Simulation summary

| formula | space group | system | functional | remark | ω_max(Γ) [1/cm] | lab value |
|---|---|---|---|---|---|---|
| orthorhombic FeGa | Cmcm | - | r²SCAN | not the ground state; without LO-TO splitting | 280 | - |
| orthorhombic NiGe | Pnma | - | r²SCAN | without LO-TO splitting | 279 | - |
| tetragonal Zr5Hg | P4/mmm | on the lattice of Zr5Zn | r²SCAN | without LO-TO splitting | 208 | - |
| hexagonal La2Pd2GeAs | P-6m2 | at 4 GPa | PET-OMAD-S (machine-learned potential) | without LO-TO splitting | 218 | - |
| tetragonal SrZrAg2 | P4/mmm | - | HSE06 | without LO-TO splitting | 139 | - |
| tetragonal Hf5Ni3 | P4/mmm | - | GGA-PBEsol | without LO-TO splitting | 166 | - |
| Al3NPAs | P3m1 | +2% uniaxial strain along [1-100], other dimensions held | GGA-PBEsol | without LO-TO splitting | 677 | - |
| half-Heusler GdPdSb | - | - | HSE06 | without LO-TO splitting | 145 | - |
| rhombohedral HgZn4S4Te | R3m | - | GGA-PBEsol | without LO-TO splitting | 332 | - |
| Fe3Ge | Pm-3m | +0.8% biaxial strain in the (001) plane | SevenNet-l3i5 (machine-learned potential) | without LO-TO splitting | 199 | - |
| AlB2-type MgB2 | - | - | r²SCAN | without LO-TO splitting | 709 | - |
| monoclinic TeI3 | Cm | - | rVV10 | without LO-TO splitting | 163 | - |
| trigonal ZrSi5C4Ge2 | P3m1 | - | GGA-PBEsol | without LO-TO splitting | 858 | - |
| KRbLiVTe4 | I-4 | - | GGA-PBEsol | without LO-TO splitting | 322 | - |
| TiAgCuSn | F-43m | - | vdW-DF2 | without LO-TO splitting | 133 | - |
| CaCdHgF6 | Imm2 | - | GGA-PBEsol | without LO-TO splitting | 369 | - |
| tetragonal Cs2HfBrI5 | I4mm | - | PET-MAD-S 1.6 (machine-learned potential) | without LO-TO splitting | 190 | - |
| half-Heusler TiPtGe | F-43m | +1.6% biaxial strain in the (001) plane | GGA-PBEsol | without LO-TO splitting | 250 | - |
| tetragonal Cd2HgS3 | P-4m2 | - | r²SCAN | without LO-TO splitting | 286 | - |
| tetragonal Ga2AlNP2 | I-4m2 | - | GGA-PBEsol | without LO-TO splitting | 513 | - |
| trigonal CsRbLiInH6 | P3m1 | +0.8% biaxial strain in the (0001) plane | GGA-PBEsol | without LO-TO splitting | 1324 | - |
| rhombohedral AgTaCl6 | R-3 | - | GGA-PBEsol | without LO-TO splitting | 372 | - |
| monoclinic Cd2HgSe3 | Cc | - | Stillinger-Weber (force field) | without LO-TO splitting | 250 | - |
| Cu3Au-type Pt3Sn | - | +2% biaxial strain in the (001) plane | rev-vdW-DF2 | without LO-TO splitting | 167 | - |
| rhombohedral SrCaS2 | R-3m | - | PBEsol+D3(BJ) | without LO-TO splitting | 266 | - |
| monoclinic InGa2AlAs4 | Cm | on the lattice of InGa2AlP4 | GGA-PBEsol | without LO-TO splitting | 402 | - |
| argutite (GeO2) | - | - | HSE06 | without LO-TO splitting | 866 | highest zone-centre phonon = 873 cm⁻¹ (rutile-type, 300 K, micro-Raman spectroscopy) |
| hexagonal LiVTe2 | P6_3/mmc | - | HSE06 | without LO-TO splitting | 346 | - |
| trigonal In4P2AsSb | P3m1 | - | PET-OMat-S (machine-learned potential) | without LO-TO splitting | 295 | - |
| tetragonal NaSr2AsO | P4/mmm | - | WC | without LO-TO splitting | 393 | - |
| orthorhombic Sc6AlN7 | Immm | - | r²SCAN | without LO-TO splitting | 715 | - |
| orthorhombic In6PSb5 | C222 | at 2 GPa | r²SCAN | without LO-TO splitting | 302 | - |